First-principles data

| Formula | Symmetry | Theory | Result | lab value |
|---|---|---|---|---|
| orthorhombic CsCuZrSe$_{3}$ | Cmcm, #63 | DD-r2SCANH with spin-orbit coupling | computed bandgap 1.1 eV | - |
| tetragonal KBaAg$_{2}$Te$_{4}$ | I4mm, #107 | r2SCAN+rVV10 | V/N 31 Å³/atom | - |
| rhombohedral Y$_{3}$Pd$_{2}$ | R$\bar{3}$, #148 | LDA | net magnetic moment μ 0.0 μ_B/atom | - |
| hexagonal Li$_{3}$Sb (lithium antimonide) | P6$_{3}$/mmc, #194 | AMSET without the carriers' screening of phonons (r2SCAN's bands fitted to HSE06's, with spin-orbit coupling) | electron mobility at 600 K (AMSET) 66 cm² V⁻¹ s⁻¹; maximum n-type power factor at 600 K (AMSET) 10.3 μW/(cm K²); thermoelectric power from AMSET for 10¹⁹ electrons/cm³ at 600 K -276 uV/K; peak dimensionless figure of merit for electron carriers at 600 K with an assumed phonon thermal conductivity κ$_{ph}$ 0.43; electron mobility μ$_{e}$ at 600 K along the second-highest-mobility axis (AMSET) 59 cm² V⁻¹ s⁻¹; 1/τ$_{POP}$ (electrons, pure crystal, 600 K) 95.0 per ps | - |
| orthorhombic CaTi$_{2}$O$_{4}$ | Cmcm, #63 | r²SCAN | net magnetic moment μ 0.0 μ_B/atom | - |
| rhombohedral Bi$_{2}$MgSnO$_{6}$ | R3, #146 | HSEsol | electronic part of the relative permittivity (ε$_{el}$) 4.85; frequency of the softest optical mode at the Brillouin-zone center 81 cm-1; maximum phonon frequency ω$_{max}$ at Γ (with NAC) 683 cm-1 | - |
| orthorhombic Zr$_{3}$BN | Cmcm, #63 | r²SCAN | ρ 6.60 g/cm³; energy relative to competing phases 74 meV atom⁻¹; atomization energy per atom 6.68 eV/atom; DOS at the Fermi level 0.54 per eV per atom | - |
| GaAl2N3 | Cmc21 | HSE | computed direct gap E$_{g}$^dir 4.80 eV; ρ 4.29 g/cm³; energy relative to competing phases 2 meV atom⁻¹ | GaAl2N3 (alloy, P63mc): band gap 4.87 eV (film, optical transmittance and reflectance) |